At the DFT (PBEsol) level, the TaW2(001) surface (space group Fmmm) (13.5 Å thick layer) shows a vacuum work function of 4.90 eV.
According to DFT (PBE), a neutral vacant fluorine site (VF) (site 4 of 4) in beta-aluminum fluoride (periodic cell with 24 atoms) has a mean outward NN displacement Δr around the defect of -0.024 angstrom and a maximum host-atom displacement Δr_max of 0.083 angstrom.
According to PBE+D3(BJ), the (11-20) surface of In2PAs (space group R3m) (4.3 Å film) (remark: doubtful: it includes the strain energy of another functional's geometry) has a surface energy γ of 0.59 J m-2.
At the PBE+D3 level, KNa3Se2 (space group C2/m) (remark: doubtful: it includes the strain energy of another functional's geometry) shows a formation energy per atom of -1.04 eV atom⁻¹.
According to DFT (PBE), the HfZrN2(110) surface (space group P4/mmm) (4.6 Å thick layer) has a surface energy γ of 1.46 J m-2.
According to DFT (PBEsol), the Tl2FeGeTe4(100) surface (space group I-42m) (12.3 Å thick layer) has an E_vac − E_VBM of 4.80 eV.
In the lab, SnO (P4/nmm) shows a volume of 18.13 Å³/atom (296 K, diffraction). According to PBE+D3(BJ), romarchite (tin monoxide) has a V/N of 17.5 Å^3/atom.
Measurements on LiAg (I41/amd) find a = 3.961, c = 8.283 Å (powder diffraction). Measurements on LiAg (CsCl type, Pm-3m) find a density of 5.99 g/cm³. At the DFT (PBE) level, LiAg (space group I41/amd) shows a unit-cell parameter a of 4.732 angstrom, a lattice constant c of 6.049 angstrom, a theoretical density of 5.629 g/cm3, a mean NN distance of 2.808 angstrom and a closest atom–atom distance of 2.808 angstrom.
According to DFT (PBE), the rocksalt lanthanum phosphide(001) surface (space group Fm-3m) (9.1 Å thick layer) has a vacuum work function of 3.70 eV.
At the GLLB-SC level, SnPtS2Se2 (space group P2/m) shows a harmonic mean of the directional hole effective masses of 0.325 m_e.
According to DFT (PBE), tellurium incorporated on the iodine sublattice (TeI) (8-fold site) in Li4PbSe2I2 (space group P4/mmm) (1 in every 8 substituted) (remark: doubtful) has a cell spin magnetic moment of 0.930 μ_B.
In the lab, bulk AlH3 (R-3c) shows an optical gap of 3.72 eV (powder, UV-vis diffuse reflectance absorption edge). At the HSE06@PBE level, the alpha-aluminum hydride(11-20) surface (11.2 Å thick layer) shows a calculated Eg^dir of 3.183 eV.